First-principles data

With rSCAN, we obtain for a two-dimensional crystal of SnPtS4 an average electron effective mass of 0.50 m_e.

Calculations on L12 Mg3In (Pm-3m, No. 221) with SCAN yield a volume per atom of 22.0 Å³/atom.

Calculations on a two-dimensional crystal of BiVBr6 (+1% uniaxial strain along a shortest lattice vector) with WC yield a largest local spin magnetic moment μ_spin of 1.859 Bohr magnetons.

Calculations on CsKTeCl6 (F-43m, No. 216) (+4.5% biaxial strain in the (111) plane, other dimensions held) with vdW-DF-C09 yield an average electron effective mass of 0.59 m_e.

When unstrained Si (Fd-3m) is measured, the volume is 20.02 Å³/atom (298 K, diffraction). With PET-OMAD-S (machine-learned potential), we obtain for 2H-silicon (+0.5% biaxial strain in the (10-10) plane) a volume per atom of 20.2 Å³/atom.

Calculations on ordered InHf0.5Zr0.5Si (P-3m1, No. 164) (at 8 GPa) with GGA-PBE yield a unit-cell edge length a of 4.694 Å, a c-axis length of 5.713 Å, a calculated density of 8.461 g/cm^3, an average nearest-neighbor distance of 2.759 Å, a min. Si–1NN distance of 2.711 Å and a longest Si bond length in the first coordination shell of 3.080 Å.

With GGA-PBEsol, we obtain for In2GaAlSe6 (R3) (+2.25% uniaxial strain along [0001], other dimensions held) a calculated electronic band gap of 0.00 eV.

Calculations on ScAgBr4 (P2/m, No. 10) with HSE06 hybrid DFT yield a calculated lowest direct band-gap energy E_dir of 2.617 eV.

Experiment gives IrAl (Pm-3m) a density of 13.709 g/cm³ (X-ray). With GGA-PBE, we obtain for IrAl (P6_3/mmc, No. 194) a calculated density of 11.39 g/cm^3, an average nearest-neighbor distance of 2.519 Å, a unit-cell edge length a of 3.531 Å, a c-axis length of 5.917 Å and an Al-site bond length averaged over the 6 nearest neighbours of 2.519 Å.

With DFT-LDA, we obtain for Hg2Sb2O5 (P-3m1, No. 164) an electronic density of states near the Fermi level (within about 0.2 eV) of 0.184 states/eV per atom.

With rSCAN, we obtain for ordered Mg0.4Cd0.2Zn0.4O (R3m, No. 160) (remark: doubtful: it includes the strain energy of another functional's geometry) a ΔE_f of -2.04 eV/atom.

Calculations on ordered Mg0.5Zn0.5Se (Cm, No. 8) (-1.2% uniaxial strain along [001]) with GGA-PBEsol yield a directionally averaged hole effective mass (harmonic mean) of 0.396 m_e, a strain energy of 0.612 meV atom⁻¹ and a longitudinal stress in uniaxial tension (+) or compression (−) of -0.650 GPa.

Calculations on Zn4S3Te (Cm) (at 4 GPa) with MACE-MPA-0 (machine-learned potential) yield a volume per atom of 21.2 Å³/atom.

With GGA-PBE, we obtain for BaPbMn2O6 (P-6m2, No. 187) a volume per atom of 13.6 Å³/atom.

With revTPSS, we obtain for FePd (Pm-3m) (remark: not the ground state) a ΔE_f of 0.07 eV/atom.

Calculations on Cd2HgSeTe2 (P3m1, No. 156) with GGA-PBE (remark: without LO-TO splitting) yield a highest-frequency Γ mode without LO–TO splitting of 156 cm⁻¹.